DFT results

tetragonal SnHg3Mg4S6Te2 (space group I4mm)
functional: PET-OMat-S (machine-learned potential)
bulk modulus: 41 GPa

tetragonal LaScPt2Zn (space group I-4m2)
functional: r²SCAN
density of states within about 0.2 eV of the Fermi level: 0.674 states/eV per atom

cubic Sc2ZnGa (space group Fm-3m), (110) face, thickness t = 11.7 Å
functional: PBEsol
surface energy: 1.48 J/m2

monoclinic In3GaSe2S2 (space group Cm), Bi-on-Se substitution (Bi_Se) (next to 1 Ga and 2 In), 1/6 substitution
functional: HISS
calculated widest gap near the Fermi level: 0.715 eV
calculated gap between filled and empty levels: 0.671 eV
net spin moment of the cell: 1 μB
largest spin moment on one atom: 0.279 μB

cubic RhAsTe (space group P213), (001) face, thickness t = 12.3 Å
functional: LDA
electron affinity: 4.92 eV

trigonal RuNi (space group P3m1)
functional: r²SCAN
lattice constant a: 2.639 Å
lattice constant c: 12.13 Å
density: 10.88 g/cm³
mean distance to the nearest neighbour: 2.512 Å
shortest distance between two atoms: 2.462 Å

GaAl3N4 (space group P21), Si substituting for Ga, 1 in 4
functional: HSE06
calculated widest gap near the Fermi level: 4.931 eV
calculated gap between filled and empty levels: 0.000 eV
measured: GaAl3N4 (alloy, P63mc): band gap 5.2 eV (film, doped, 295 K, photoluminescence)

rhombohedral CaYSeS (space group R3m), neutral Se monovacancy (V_Se), 28-site supercell
functional: vdW-DF2
density of states within about 0.4 eV of the Fermi level: 0.406 states/eV per atom

orthorhombic Y3IrO7 (space group Cmcm)
functional: SevenNet-0 (machine-learned potential)
elastic Debye temperature: 445.6 K

orthorhombic BaNiO2 (space group Cmcm), (100) face, thickness t = 5.6 Å
functional: r2SCAN+rVV10
ionization potential: 2.47 eV

monoclinic LaY5N6 (space group C2/m), Hf-on-Y substitution (Hf_Y) (site 2 of 3), 1/20 substitution
functional: r2SCAN+SOC
substitution energy: -0.30 eV

tetragonal AuAg2Sn (space group P4/mmm), In-on-Ag substitution (In_Ag), 1/16 substitution
functional: LDA
remark: doubtful: it includes the strain energy of another functional's geometry
substitution energy: 0.09 eV

orthorhombic Tl4InI5 (space group Immm), (010) face, thickness t = 13.7 Å
functional: PBEsol
electron affinity: 2.98 eV

trigonal InGa3Al2N6 (space group P31m), (10-10) face, thickness t = 9.6 Å
functional: N12-SX
calculated band gap: 3.31 eV

VO2(R), Cd-on-vanadium substitution (Cd_V), 1/8 substitution
functional: PBEsol
density of states within about 0.4 eV of the Fermi level: 0.449 states/eV per atom
spin polarisation near the Fermi level: 62.74 %
net spin moment of the cell: 4.997 μB
largest spin moment on one atom: 0.968 μB

triclinic Hf4ZrSc3Al12 (space group P1)
functional: vdW-DF3-opt2
density of states within about 0.4 eV of the Fermi level: 0.659 states/eV per atom

hexagonal SrTa4O11 (space group P6322), Si-on-O substitution (Si_O) (site 3 of 3), 1/22 substitution
functional: HSE06
substitution energy: 8.42 eV

tetragonal YRh2Sn (space group I4/mmm), In-on-Sn substitution (In_Sn), 1/8 substitution
functional: PBEsol
substitution energy: 0.23 eV

hexagonal YPd2Si (space group P63/mmc), (10-10) face, thickness t = 3.7 Å
functional: PBEsol
surface energy: 1.90 J/m2

MnGa2O4 (space group C2/m), (010) surface, 6.0 Å film
functional: HISS
remark: not the ground state
magnetic moment: 0.71 μB/atom

orthorhombic SeS (space group P212121), Sb-on-Se substitution (Sb_Se) (site 2 of 2), 1/16 substitution
functional: r2SCAN+D4
remark: doubtful: it includes the strain energy of another functional's geometry
substitution energy: 0.21 eV

Hf6ZrC3N4 (space group C2/m), neutral C vacancy (site 2 of 2), 42-atom cell, from the pure elements
functional: HSE06
remark: doubtful: it includes the strain energy of another functional's geometry
formation energy: 1.59 eV

TiVCrMn (space group P4mm), (110) surface, 4.1 Å film
functional: vdW-DF2
remark: doubtful: the cells may be in different spin or electronic states, so their differences needn't come from the stated change
work function: 3.82 eV

Hf6PtSe2 (space group P31m), I substituting for Se, 1 in 12
functional: PBEsol
density of states within about 0.4 eV of the Fermi level: 0.591 states/eV per atom